DFT results

DFT-r2SCAN predicts that BaSrTi2O6 in Cm (+3% shear strain between [100] and [010]) (remark: doubtful) has an orientationally averaged effective hole mass (harmonic average) of 1.232 m_0. DFT-PBEsol predicts that Ag1 Al3 in Cmmm has an atomic volume of 16.3 A^3/atom. DFT-r2SCAN predicts that rock-salt zirconium(III) nitride in Fm-3m has a c44 of 127.6 GPa, a ν (Hill average) of 0.248, a longitudinal sound speed in the polycrystalline material of 8.114 km/s, a transverse elastic wave velocity in the polycrystal of 4.696 km/s and a Debye characteristic temperature from elastic data of 676.6 K. Experimentally, ZrN (Fm-3m) has a C44 of 138 GPa (rock salt), a Poisson's ratio of 0.22 (sound velocity) and a Debye temperature of 515 K (B1, calorimetric, computed per mole of metal atoms, not per mole of all atoms, low-temperature specific heat). PET-OMAD-S (machine-learned potential) predicts that Ga2 N1 P1 in R3m has a wavenumber of the lowest-lying optical phonon at the Brillouin zone centre (negative if imaginary) of 95.31 1/cm. MACE-MPA-0 (machine-learned potential) predicts that Cd1 Co5 O6 in P3m1 (8 GPa) has an atomic volume of 12.4 A^3/atom. DFT-r2SCAN gives As1 Cl1 Mg1 Zn1 in P3m1 (remark: doubtful: the cell's symmetry or starting geometry may have kept it from a lower structure) an atomic volume of 25.9 A^3/atom. revPBE predicts that cubic potassium hexabromoselenate(IV) has an average electron effective mass of 0.52 m_0. PBE+D3(BJ) gives V2WMoS8 in Pmm2 (+3% biaxial strain in the (010) plane) a maximum first-shell Mo–neighbour separation r_max of 2.407 Å and a strain perpendicular to the (010) plane of -1.343 %. DFT-PBEsol gives Al3 Cu2 in Immm (ε = +1.6% along [100], all other strain components zero) an electronic DOS in a window of about ±0.2 eV centered on the Fermi energy of 0.351 states/eV per atom, a strain-induced change in total energy of 1.668 meV atom⁻¹ and a uniaxial stress (tension positive) of 2.383 GPa. DFT-r2SCAN predicts that MgSiO3 in Cm (at 5 GPa) has an average electron effective mass of 0.41 m_0. DFT-r2SCAN gives Ba1 Se3 V1 in P63/mmc (ferromagnetic configuration) an electronic DOS in a window of about ±0.2 eV centered on the Fermi energy of 0.518 states/eV per atom, a spin polarization near the Fermi level of 77.55 % and a maximum local spin moment of 1.501 Bohr magnetons. PET-OMAD-S (machine-learned potential) predicts that Br2 Cl4 K2 Ti1 in Imm2 (remark: without LO-TO splitting) has a highest Γ-point phonon frequency of 338 1/cm. DFT-PBEsol predicts that a sheet of Ge1 Mo1 Te3 (remark: doubtful) has a magnetic moment of 0.00 Bohr magnetons per atom. PBE+U gives B3 F12 Mn1 Rb1 in Cm a magnetic moment of 0.29 Bohr magnetons per atom. PW91 gives Sn3Si5 in C2/c a calculated smallest valence-to-conduction band gap at the same k-point of 0.575 eV. DFT-PBE gives V1 W1 Zr1 in Imma an a-axis lattice constant of 5.310 Å, a unit cell dimension b of 5.325 Å, a length of lattice vector c of 7.479 Å, a mass density of 10.24 g/cc, a nearest-neighbor distance averaged over all atoms of 2.802 Å and a shortest Zr–neighbor distance in the first coordination shell of 3.104 Å. DFT-PBE predicts that TiSi2O6 in C222 (+2.4% biaxial strain in the (100) plane) (remark: doubtful) has an orientationally averaged effective hole mass (harmonic average) of 1.957 m_0. DFT (LDA) gives Ca2 Mn1 O6 Ti1 in P4/mmm (remark: not the ground state) a heat of formation of -3.06 eV/atom. DFT-PBE gives ScH2F in P4/mmm a heat of formation of -1.43 eV/atom. DFT-PBEsol predicts that sodium iodide (NaI) in Fm-3m has an a-axis lattice constant of 6.405 Å, a mass density of 3.789 g/cc, a nearest-neighbor distance averaged over all atoms of 3.202 Å, a shortest I–neighbor distance in the first coordination shell of 3.202 Å and a maximum first-shell I–neighbour separation r_max of 3.202 Å. In experiments on NaI (Fm-3m), a = 6.46 Å (rock-salt (B1), 298 K) and the density is 3.67 g/cm³ (nominal density). optB88-vdW predicts that Hg5 Se4 Te1 in I-4m2 (uniaxial [100] strain of +1.5%) has an atomic volume of 32.5 A^3/atom. PBE0@PBE predicts that Ge1 O8 Si1 Zr2 in I-4 has a calculated E_gap of 6.95 eV. GLLB-SC predicts that GeBi4Te7 in P-3m1 (+1% biaxial strain in the (0001) plane) has a calculated E_gap of 0.71 eV. When unstrained GeBi4Te7 (P-3m1) is measured, the band gap is 0.22 eV (0 K). DFT-PBE gives CuGeAs in F-43m an atomic volume of 18.4 A^3/atom. DFT-PBEsol predicts that Cd2 Se2 Sn1 Te1 in P-3m1 has an electronic DOS in a window of about ±0.2 eV centered on the Fermi energy of 0.132 states/eV per atom. PET-OMAD-S (machine-learned potential) predicts that half-Heusler MgAuSn has an atomic volume of 22.0 A^3/atom. In the lab, it shows a volume of 21.95 Å³/atom (diffraction). DFT-PBE predicts that elemental bismuth (Bi) in Pm-3m (10 GPa) has an atomic volume of 30.2 A^3/atom. In experiments on Bi (R-3m) at ambient pressure, the volume is 35.07 Å³/atom (78 K, diffraction). DFT-PBEsol predicts that Ge4 Hf1 N8 Si1 in R3m has a calculated smallest valence-to-conduction band gap at the same k-point of 1.893 eV. LAK predicts that Ir3 Ni2 Si10 in I4/mmm has a calculated E_gap of 0.00 eV. BLYP predicts that Mn2 Tl1 V1 in Fm-3m (remark: doubtful) has a heat of formation of 0.38 eV/atom. DFT-r2SCAN predicts that niobium diantimonide (NbSb2) in C2/m (-0.8% isotropic strain within the (010) plane) has an atomic volume of 22.7 A^3/atom. In experiments on unstrained NbSb2 (C2/m), the volume is 22.25 Å³/atom (130 K, diffraction). DFT-PBE predicts that C1 Ni4 Y1 in P6/mmm has a magnetic moment of 0.00 Bohr magnetons per atom.